Calculated properties

Task: estimate the PBE result for the (010) surface plane of orthorhombic hafnium orthosilicate (HfSiO4) (Cmmm) (film thickness 9.8 Å).
Answer: ionization potential 6.79 eV

Experiment gives VBe2 (P63/mmc) a = 4.394, c = 7.144 Å (MgZn2 type (C14), X-ray diffraction) and a density of 3.8 g/cm³ (specific gravity).
Q: What does PBEsol give for hexagonal Laves phase VBe2?
A: The lattice constant a is 4.337 Å, the lattice constant c is 6.989 Å, the density is 4.024 g/cm³, the mean distance to the nearest neighbour is 2.254 Å and the shortest distance between two atoms is 2.107 Å.

Q: What does revPBE give for the (100) surface plane of monoclinic Ni5Pd2 (C2/m) (film thickness 12.5 Å)?
A: The work function is 4.45 eV.

Q: What does PBE+D3(BJ) give for monoclinic PtSnS4 (C2/m)?
A: The energy of formation is -0.50 eV per atom.

As measured, TaSi2 (P6222) has a volume of 14.47 Å³/atom (diffraction).
Task: estimate the PBEsol result for C40 TaSi2 (P6222).
Answer: volume 14.3 Å³ per atom

Task: estimate the LAK result for a Pb_Ta center (3-fold site) in hexagonal ordered Ta0.5Nb0.5C (P-6) (16.7% Pb substitution).
Answer: density of states within about 0.4 eV of the Fermi level 0.335 states/eV per atom

Experiment gives MgSiO3 (R-3) a highest zone-centre phonon of 802 cm⁻¹ (powder, 293 K, Raman spectroscopy).
Task: estimate the MACE-MPA-0 (machine-learned potential) result for LiNbO3-type magnesium metasilicate (remark: without LO-TO splitting).
Answer: top optical phonon 823 cm⁻¹

When Ru3LaB2 (P6/mmm) is measured, the volume is 13.63 Å³/atom (diffraction).
Task: estimate the PBE result for hexagonal Ru3LaB2 (P6/mmm).
Answer: volume 13.7 Å³ per atom